{"compound": "SnGeO4", "space_group": "Pmmm", "method": "HSE06 hybrid DFT", "atomic volume [Å^3/atom]": 10.7}
{"compound": "Sn2SSe", "space_group": "Pmn21", "method": "r2SCAN+rVV10", "atomic volume [Å^3/atom]": 26.0}
{"compound": "monoclinic Tl3In2Cl2Br3", "space_group": "Cm", "system": "+2.4% isotropic strain within the (001) plane", "method": "r2SCAN meta-GGA", "atomic volume [Å^3/atom]": 35.6}
{"compound": "MgC2", "space_group": "P42/mnm", "system": "+0.8% biaxial strain in the (110) plane", "method": "DFT (PBEsol)", "atomic volume [Å^3/atom]": 12.8}
{"compound": "orthorhombic Ba2CdBi2", "space_group": "Cmc21", "method": "r2SCAN meta-GGA", "atomic volume [Å^3/atom]": 40.3}
{"compound": "monoclinic Zr3Ti6CN2", "space_group": "C2/m", "method": "r2SCAN meta-GGA", "atomic volume [Å^3/atom]": 15.4}
{"compound": "rhombohedral AgAlS2", "space_group": "R-3m", "system": "+1% isotropic strain within the (0001) plane", "method": "PET-OMat-S (machine-learned potential)", "atomic volume [Å^3/atom]": 20.5, "experimental value": "unstrained AgAlS2 (P3m1): volume = 18.14 Å³/atom (diffraction)"}
{"compound": "tetragonal Li4Cu", "space_group": "I4/mmm", "method": "r2SCAN+SOC", "atomic volume [Å^3/atom]": 16.9}
{"compound": "tetragonal AgAlCl4", "space_group": "I-4", "method": "SG4", "atomic volume [Å^3/atom]": 31.1}
{"compound": "brownmillerite Sr2In2O5", "space_group": "Ima2", "system": "-1.6% uniaxial strain along [100]", "method": "PET-MAD-S 1.6 (machine-learned potential)", "atomic volume [Å^3/atom]": 15.5, "experimental value": "unstrained Sr2In2O5 (Ima2): volume = 15.46 Å³/atom (diffraction)"}
{"compound": "cubic Co3PtN", "space_group": "Pm-3m", "method": "r2SCAN meta-GGA", "atomic volume [Å^3/atom]": 10.9}
{"compound": "InNbO4", "space_group": "Cmcm", "method": "r2SCAN meta-GGA", "atomic volume [Å^3/atom]": 14.8, "experimental value": "InNbO4 (P2/c): volume = 11.96 Å³/atom (diffraction)"}